HSE06 gives SiO<sub>2</sub> (silicon dioxide) (No. 182) (-2.4% uniaxial strain along [0001]) an average volume per atom of 15.9 Å^3/atom. In experiments on unstrained SiO2 (P3221), the volume is 12.54 Å³/atom (diffraction).